According to DFT (r2SCAN), LaNi₄RhH₆ (P3m1, trigonal) (remark: the magnetic order is undecided) has a site magnetic moment (max.) of 0.18 μB, a μ0M of 0.05 T, an abs(P(EF)) of 5 % and an energetic preference for ferromagnetism over the lowest-lying alternative ordering of 1 meV per magnetic atom.

At the DFT (r2SCAN) level, V₂MoO₆ (C2/m, monoclinic) shows a site magnetic moment (max.) of 1.22 μB, a μ0M of 0.50 T, an abs(P(EF)) of 100 % and an energetic preference for ferromagnetism over the lowest-lying alternative ordering of 50 meV per magnetic atom.

At the r2SCAN+rVV10 level, Tl₂CuBeCl₆ (P2₁/m, monoclinic) shows a site magnetic moment (max.) of 0.56 μB, a μ0M of 0.00 T and an energetic preference for ferromagnetism over the lowest-lying alternative ordering of -18 meV per magnetic atom.

According to DFT (r2SCAN), CeAuSb₂ (P4/nmm, tetragonal) has a site magnetic moment (max.) of 0.92 μB, a μ0M of 0.10 T, an abs(P(EF)) of 44 % and an energetic preference for ferromagnetism over the lowest-lying alternative ordering of 2 meV per magnetic atom. In experiments on it, the ordered moment is 1.8 μB (single crystal, for Ce, 2 K, neutron diffraction) and the saturation moment per atom is 0.41 μB (single crystal, in a saturating field, along c, saturation magnetization near 7 T along the easy c axis).

According to DFT (r2SCAN), LuUO₄ (I4₁/amd, tetragonal) has a site magnetic moment (max.) of 0.94 μB, a μ0M of 0.16 T and an energetic preference for ferromagnetism over the lowest-lying alternative ordering of 4 meV per magnetic atom.

At the r2SCAN+rVV10 level, TcSe₂O₆ (Imm2, orthorhombic) shows a site magnetic moment (max.) of 1.27 μB, a μ0M of 0.00 T and an energetic preference for ferromagnetism over the lowest-lying alternative ordering of -316 meV per magnetic atom.

At the PBE+U level, ZnMnO2 (Pna21) shows a site magnetic moment (max.) of 4.06 μB, a μ0M of 0.00 T and an energetic preference for ferromagnetism over the lowest-lying alternative ordering of -63 meV per magnetic atom.

According to DFT (r2SCAN), CaFe₂PtO₆ (Pbca, orthorhombic) has a site magnetic moment (max.) of 3.48 μB, a μ0M of 0.00 T and an energetic preference for ferromagnetism over the lowest-lying alternative ordering of -281 meV per magnetic atom.